Task: estimate the PET-OMat-S (machine-learned potential) result for LuAu₂GaS₄ [#82] (remark: without LO-TO splitting).
Answer: top zone-centre optical mode 325 1/cm

Q: What does PBEsol give for Sr₂Cu₂ZrSe₅ [#12]?
A: The Voigt–Reuss–Hill shear modulus is 28.13 GPa, the E_Hill is 71.90 GPa, the isotropic Poisson ratio (VRH) is 0.278, the polycrystalline longitudinal sound velocity is 3.958 km/s, the transverse elastic wave velocity in the polycrystal is 2.195 km/s and the ΘD (elastic) is 258.1 K.

Task: estimate the r²SCAN-L result for Ga₂AlP₂As [#119] (-1.5% biaxial strain in the (001) plane).
Answer: atomic volume 21 Å3/atom

Task: estimate the PBEsol result for Li₃WO₃F₃ [#146].
Answer: density ρ 4.997 g cm⁻³, mean nearest-neighbour distance 1.913 angstrom, a 5.064 angstrom, c lattice constant 13.90 angstrom and avg. NN distance at the Li site (6 neighbors) 2.087 angstrom

Task: estimate the GW (G₀W₀@r²SCAN) result for BaSbO3 [R-3].
Answer: theoretical energy band gap 1.7 eV
Experimentally, BaSbO3 (breathing-distorted cubic perovskite, Fm-3m) has a smallest direct gap of 2.54 eV (powder, 300 K, diffuse reflectance spectroscopy).

Q: What does r2SCAN give for CsCl-type caesium iodide (at 1 GPa)?
A: The atomic volume is 46 Å3/atom.
In experiments on CsI (Pm-3m) at ambient pressure, the volume is 47.62 Å³/atom (diffraction).

Q: What does r2SCAN give for InGa₂AlSb₄ [#38] (remark: without LO-TO splitting)?
A: The top zone-centre optical mode is 313 1/cm.

Q: What does r2SCAN give for In₃GaN₄ [#121]?
A: The formation energy is -0.2 eV atom⁻¹.